DFT results

Q: What does PBE0-1/3 give for TaLiO2 in P6_3/mmc, hexagonal?
A: The calculated band gap is 3.9 eV.

Task: estimate the DFT-LDA result for Pd2In3Ga in Pn-3m.
Answer: calculated band gap 0.0 eV

Q: What does optB88-vdW give for SnAg2AsS4 in P1, triclinic?
A: The density of states within about 0.4 eV of the Fermi energy is 0.387 states/eV per atom.

Q: What does HSE06+BSE give for TiO2-II?
A: The binding energy of the lowest Q = 0 exciton is 0.420 eV, the E_opt (first bright exciton) is 3.748 eV, the onset energy of strong light absorption (abs. coeff. 10/μm) is 3.591 eV, the reflectance (589 nm) is 20.87 % and the refractive index at 589 nm is 2.682.
Measurements on TiO2 (P42/mnm) find an exciton binding of 0.004 eV (by wavelength-modulated optical absorption, on a single crystal). Measurements on TiO2 (orthorhombic) find a refractive index of 2.586 (293 K).